DFT results

In the lab, K2Si2O5 (amorphous) shows a density of 2.468 g/cm³. HSE06 hybrid DFT gives orthorhombic K$_{2}$Si$_{2}$O$_{5}$ (Pbcn) a calculated least direct gap of 5.97 eV, a density of 2.38 g/cm³ and an energy above competing phases of 24 meV/atom.
In the lab, B2O3 (amorphous) shows a density of 1.81 g/cm³ (quenched glass). HSE06 hybrid DFT gives B2O3 (Cm) a calculated least direct gap of 8.32 eV, a density of 1.52 g/cm³ and an energy above competing phases of -1940 meV/atom.
HSE06 hybrid DFT gives rhombohedral MgGeTe$_{2}$ (R$\bar{3}$m) a calculated least direct gap of 1.75 eV and a calculated band gap with spin-orbit coupling of 0.55 eV.
HSE06 hybrid DFT gives monoclinic indium gallium telluride In$_{6}$Ga$_{4}$Te$_{25}$ (C2/m) a calculated least direct gap of 1.15 eV and a calculated band gap with spin-orbit coupling of 0.94 eV.
Experimentally, AgCrP2S6 (P2/c) has an optical gap of 1.32 eV (300 K, absorption onset from transmission and reflection). HSE06 hybrid DFT predicts that rhombohedral AgCrP$_{2}$S$_{6}$ (R3) has a calculated least direct gap of 2.13 eV.
HSE06 hybrid DFT predicts that monoclinic SbTe$_{2}$ (C2/m) has a calculated least direct gap of 0.58 eV.
HSE06 hybrid DFT gives tetragonal BeB$_{2}$CN$_{4}$ (I$\bar{4}$2m) a calculated least direct gap of 5.58 eV.
r²SCANh predicts that rhombohedral Rb$_{4}$Hf$_{4}$Ge$_{3}$O$_{16}$ (R3m) has a calculated least direct gap of 4.82 eV, a density of 4.41 g/cm³ and an energy above competing phases of 41 meV/atom.
HSE06 hybrid DFT predicts that rhombohedral lanthanum silver oxide LaAgO$_{2}$ (R$\bar{3}$m) has a calculated least direct gap of 4.29 eV, a density of 5.96 g/cm³ and an energy above competing phases of -23 meV/atom.
HSE06 hybrid DFT predicts that KInThCl6 (P-6) has a calculated least direct gap of 3.87 eV.
HSE06 hybrid DFT predicts that GaGe2SbTe6 (R3) has a calculated least direct gap of 1.18 eV.
PBE0 predicts that rhombohedral lutetium zinc hafnium fluoride LuZn$_{2}$Hf$_{2}$F$_{15}$ (R3c) has a calculated least direct gap of 9.14 eV, a density of 4.71 g/cm³ and an energy above competing phases of 16 meV/atom.